DFT results

CsFeF$_4$ (P4/mmm) | GGA-PBE | mass per unit volume: 4.12 g/cc | formation energy with respect to competing phases: -4 meV/atom | atomization energy per atom: 4.17 eV per atom
NaC2N3 (Pnma) | r2SCAN+rVV10 | volume per atom: 13.6 A^3/atom; vs lab value: NaC2N3 (P21/c): volume 12.49 Å³/atom (295 K, diffraction)